{"compound": "rock-salt MgSe", "space_group": "Fm-3m", "method": "PET-OMAD-S (machine-learned potential)", "remark": "without LO-TO splitting", "top optical phonon [cm-1]": 188}
{"compound": "hcp Mg", "space_group": "P6₃/mmc", "method": "DFT-PBE", "remark": "without LO-TO splitting", "top optical phonon [cm-1]": 248, "experiment": "highest zone-centre phonon 7.23 THz, or 241 cm⁻¹ (hcp, 290 K, Γ3+ mode, from force-constant fit to measured phonon data)"}
{"compound": "AgRh₂Ru", "space_group": "P3m1", "method": "SevenNet-0 (machine-learned potential)", "remark": "without LO-TO splitting", "top optical phonon [cm-1]": 223}
{"compound": "InBNSb", "space_group": "R3m", "method": "DFT-PBEsol", "remark": "without LO-TO splitting", "top optical phonon [cm-1]": 903}
{"compound": "rock-salt CaS", "space_group": "Fm-3m", "system": "under biaxial strain of -1.6% in the (111) plane", "method": "DFT-PBEsol", "remark": "without LO-TO splitting", "top optical phonon [cm-1]": 243, "experiment": "unstrained CaS (Fm-3m): highest zone-centre phonon 232 cm⁻¹ (infrared spectroscopy)"}
{"compound": "AlN₂V", "space_group": "P-4m2", "method": "MACE-MPA-0 (machine-learned potential)", "remark": "without LO-TO splitting", "top optical phonon [cm-1]": 602}
{"compound": "OTa", "space_group": "Pm-3m", "method": "DFT (LDA)", "remark": "without LO-TO splitting", "top optical phonon [cm-1]": 549}
{"compound": "rock-salt BaO", "space_group": "Fm-3m", "method": "DFT-PBEsol", "remark": "doubtful; without LO-TO splitting", "top optical phonon [cm-1]": 95, "experiment": "highest zone-centre phonon 146 cm⁻¹ (infrared TO mode)"}
{"compound": "MoNbP₃Ta", "space_group": "P-6", "method": "PET-OMAD-S (machine-learned potential)", "remark": "without LO-TO splitting", "top optical phonon [cm-1]": 381}
{"compound": "CuY", "space_group": "Pm-3m", "method": "DFT (LDA)", "remark": "without LO-TO splitting", "top optical phonon [cm-1]": 150}
{"compound": "GeMgO₃ ilmenite", "system": "under 8 GPa pressure", "method": "DFT-PBEsol", "remark": "without LO-TO splitting", "top optical phonon [cm-1]": 725, "experiment": "GeMgO3 (R-3) at ambient pressure: highest zone-centre phonon 719 cm⁻¹ (powder, 293 K, Raman spectroscopy)"}
{"compound": "CNNbRu", "space_group": "R3m", "method": "DFT (r2SCAN)", "remark": "without LO-TO splitting", "top optical phonon [cm-1]": 744}
{"compound": "AgAl₂Cu", "space_group": "P3m1", "method": "PET-MAD-S 1.6 (machine-learned potential)", "remark": "without LO-TO splitting", "top optical phonon [cm-1]": 340}
{"compound": "BeHgTe₃Zn", "space_group": "P3m1", "method": "DFT-PBE", "remark": "without LO-TO splitting", "top optical phonon [cm-1]": 452}
{"compound": "IrPtW₂", "space_group": "Pmm2", "method": "SevenNet-l3i5 (machine-learned potential)", "remark": "without LO-TO splitting", "top optical phonon [cm-1]": 181}
{"compound": "rock-salt NZr", "space_group": "Fm-3m", "system": "under biaxial strain of -0.75% in the (001) plane", "method": "PET-OMat-S (machine-learned potential)", "remark": "without LO-TO splitting", "top optical phonon [cm-1]": 481}